First-principles data

[HISS] CdZn4S4Se (I-4m2): calculated Eg = 3.1 eV
[DFT (LDA)] Ta4CoSi (I422): calculated Eg = 0.0 eV
[HISS] Sr2Ag2Zn (C2/m): calculated Eg = 0.0 eV
[DFT-HSE06] K2CdSbH (P21/m), (1 0 0) facet, d_slab = 21.2 Å: calculated Eg = 1.3 eV
[HISS] AcScTeO6 (P312), (11-20) surface, 10.7 Å film: calculated Eg = 5.0 eV
[r2SCAN+SOC] Au2Ag2SnBi (I4mm): calculated Eg = 0.0 eV
[HSE06+D3(BJ)] Hf2Zr2SnS10 (C2/m), free-standing 2D crystal, 1-layer: calculated Eg = 1.8 eV
[B3LYP] Cu4In4Se5S3 (Imm2): calculated Eg = 1.2 eV
[optB88-vdW] RhAl2 (P-62m): calculated Eg = 0.0 eV
[HSEsol] MgNbCo2, (110) surface slab, ~11 Å thick: calculated Eg = 0.0 eV
[DFT-HSE06] OsGa2 (Fddd), (0 0 1) facet, d_slab = 6.5 Å: calculated Eg = 0.0 eV
[HSEsol+SOC] 211 MAX phase Ta2AlC, (10-10) facet, d_slab = 10.6 Å: calculated Eg = 0.0 eV; vs experiment: bulk Ta2AlC (211 MAX phase, P63/mmc): band gap 0 eV (a metal, no gap)
[HISS] Zn5S4Te (I-4): calculated Eg = 3.4 eV
[HSE06+D3] cadmium diiodide (R-3m), free-standing 2D crystal, 2-layer-thick film: calculated Eg = 3.4 eV; vs experiment: CdI2 (P63mc): band gap 3.2 eV (an indirect gap, at an unstated temperature, by optical absorption, on a single crystal)
[HISS] Cu2CrSe4 (I-42m): calculated Eg = 1.2 eV
[HSE12s] Fe5Co6Si (Immm), (0 0 1) facet, d_slab = 5.9 Å: calculated Eg = 0.0 eV